Calculated properties

Formula; Space group; Theory; Result; expt.
Ag3MgBa6; P21/m; r²SCAN; enthalpy of formation -0.11 eV atom⁻¹; -
AlFe3Li4O8; R-3m; r²SCAN+U shifted to the HSE06 gap; "E_onset (direct absorption, α = 1/μm) 3.74 eV; calculated absorption onset relative to the band gap 0.80 eV; E_onset (direct absorption, α = 10/μm) 4.33 eV; α_dir(589 nm) 0.00 per μm; ideal solar cell efficiency for a 0.5 μm thick absorber with direct absorption only 1.2 %"; -
IrCo; P-6m2; r²SCAN; "unscreened Drude plasma energy 6.29 eV; lowest of the three principal unscreened plasma energies 5.21 eV; position of the lowest plasmon resonance 14.15 eV; plasmonic quality factor −ε_1/ε_2 at 633 nm 0.22; absorptance averaged over the solar spectrum in the opaque limit 32 %; visible transmittance T_vis at a film thickness of 10 nm 9 %"; -
AuZr4N3; P63/mmc; HSE; calculated electronic band gap E_g with SOC included 0.00 eV; -
Pd5CuGe; C2/c; r²SCAN; "imaginary part of the interband dielectric function at 3 eV 10; imaginary part of the interband dielectric function at 5 eV 5.1"; -
silicon phosphide; C2/m; r²SCAN+rVV10 shifted to the HSE06 gap; "calculated absorption onset relative to the band gap 0.69 eV; E_onset (direct absorption, α = 10/μm) 3.22 eV; α_dir(589 nm) 0.45 per μm; ideal solar cell efficiency for a 0.5 μm thick absorber with direct absorption only 14.6 %"; -
TlRhC2O6; R-3; r²SCAN; energy separation ΔE to the next valence band 0.37 eV; -
Y2Pd5Ga; I4mm; r²SCAN; "hyperbolic window width 0.00 eV; mean imaginary part of the interband dielectric function from 800 to 2500 nm 37"; -
orthorhombic osmium diboride; Pmmn; r²SCAN; volume per atom 9.2 Å^3/atom; volume = 9.14 Å³/atom (diffraction)
Ir3Te4Se2; C2/m; r²SCAN; "imaginary part of the interband dielectric function at 0.5 eV 2.2; imaginary part of the interband dielectric function at 0.75 eV 13; imaginary part of the interband dielectric function at 1 eV 17; imaginary part of the interband dielectric function at 1.25 eV 15; imaginary part of the interband dielectric function at 1.5 eV 14; imaginary part of the interband dielectric function at 2 eV 17"; -
double perovskite Ba2YSbO6; Fm-3m; r²SCAN shifted to the HSE06 gap; "long-wavelength refractive index 1.93; ε_∞ 3.72; index of refraction at 589 nm 1.96; V_d 46; E_onset (direct absorption, α = 1/μm) 6.29 eV; calculated absorption onset relative to the band gap 0.56 eV"; -
NiTi4Ge3; I4/mcm; r²SCAN; volume per atom 15.0 Å^3/atom; -